Computed values

* NpCu4Al8 in I4/mmm, (001)-plane biaxial strain: +3%: PET-OMat-S (machine-learned potential) volume 16 Å³/atom
* Bi (bismuth) in Pnma, under an applied pressure of 4 GPa: optPBE-vdW volume 32 Å³/atom [lab value: Bi (R-3m) at ambient pressure: volume 35.39 Å³/atom (diffraction)]